## NbMoS2Se2 (P3m1), +1.6% biaxial strain in the (0001) plane
GFN1-xTB (tight binding) results
computed band gap: 0.00 eV

## rhombohedral CaHgMg2Se4 (R3m, no. 160)
SevenNet-l3i5 (machine-learned potential) results
elastic constant C11: 78.68 GPa
elastic constant C12: 53.38 GPa
elastic constant C13: 40.26 GPa
elastic constant C33: 96.14 GPa
elastic constant C44: -148.0 GPa

## orthorhombic Ge2O8WZr (Cmm2, no. 35)
MACE-MPA-0 (machine-learned potential) results
remark: without LO-TO splitting
highest zone-center phonon frequency: 720 cm⁻¹

## Nb2AsP (Pc), at 6 GPa
GGA-PBE results
lattice constant a: 4.778 Å
lattice constant b: 4.778 Å
lattice constant c: 6.187 Å
density: 7.434 g/cm³
mean distance to the nearest neighbour: 2.541 Å
shortest distance from As to its first shell of neighbours: 2.558 Å

## tetragonal AgNaO (I4/mmm, no. 139), initial structure: I-4m2
LAK results
computed band gap: 1.72 eV

## alpha-GeTe
PET-MAD-S 1.6 (machine-learned potential) results
remark: without LO-TO splitting
highest zone-center phonon frequency: 147 cm⁻¹
experiment: highest zone-centre phonon 123 cm⁻¹ (Raman)

## orthorhombic Si4TiZr (F222, no. 22)
AM05 results
volume: 15.0 Å³ per atom

## Se2W, sheet, +1% in-plane biaxial strain
GGA-PBE results
electron affinity: 3.66 eV